First-principles data

ordered CuIn0.5Ga0.5O2 (space group P2/m); PBEsol; shear modulus (Hill average) 47.19 GPa; Young's modulus (Hill average) 128.0 GPa; Poisson's ratio (Hill average) 0.356; longitudinal speed of sound in a polycrystal 5.765 km/s; transverse speed of sound in a polycrystal 2.726 km/s
antifluorite dimagnesium stannide; LDA; shear modulus (Hill average) 31.26 GPa; Young's modulus (Hill average) 77.24 GPa; elastic constant C11 84.15 GPa; elastic constant C12 30.88 GPa; elastic constant C44 34.79 GPa; Poisson's ratio (Hill average) 0.235 [experimental value: shear modulus 34.2 GPa (Voigt average from measured stiffnesses), C11 82.4 GPa, C12 20.8 GPa (sound velocities), C44 36.6 GPa]
CoFePt2 (space group Pmmm); EAM (force field); shear modulus (Hill average) 61.55 GPa; Young's modulus (Hill average) 169.2 GPa; Poisson's ratio (Hill average) 0.374; longitudinal speed of sound in a polycrystal 4.333 km/s; transverse speed of sound in a polycrystal 1.942 km/s; elastic Debye temperature 278.5 K
PtPdIr2Si4 (space group Pm); MACE-MPA-0 (machine-learned potential); shear modulus (Hill average) 83.92 GPa; Young's modulus (Hill average) 220.0 GPa
zinc tin diarsenide (ZnSnAs2) (space group P-4m2); SevenNet-l3i5 (machine-learned potential); shear modulus (Hill average) 19.20 GPa; Young's modulus (Hill average) 51.13 GPa; energy relative to the I-42d structure 3.93 meV/atom; Poisson's ratio (Hill average) 0.332; longitudinal speed of sound in a polycrystal 3.814 km/s; transverse speed of sound in a polycrystal 1.914 km/s [experimental value: ZnSnAs2 (I-42d): Young's modulus 98 GPa, transverse speed of sound 2.49 km/s]
CoH (space group Fm-3m); PET-OMat-S (machine-learned potential); shear modulus (Hill average) 119.8 GPa; Young's modulus (Hill average) 300.6 GPa; elastic constant C11 365.5 GPa; elastic constant C12 124.0 GPa; elastic constant C44 119.1 GPa; Poisson's ratio (Hill average) 0.255
Co3Cu (space group Pmmm); MACE-MPA-0 (machine-learned potential); shear modulus (Hill average) 89.01 GPa; Young's modulus (Hill average) 229.5 GPa; Poisson's ratio (Hill average) 0.289; longitudinal speed of sound in a polycrystal 5.808 km/s; transverse speed of sound in a polycrystal 3.163 km/s; elastic Debye temperature 469.3 K
AlCuPt (space group F-43m); EAM (force field); shear modulus (Hill average) 7.25 GPa; Young's modulus (Hill average) 21.37 GPa; elastic constant C11 171.1 GPa; elastic constant C12 117.6 GPa; elastic constant C44 1.73 GPa; Poisson's ratio (Hill average) 0.474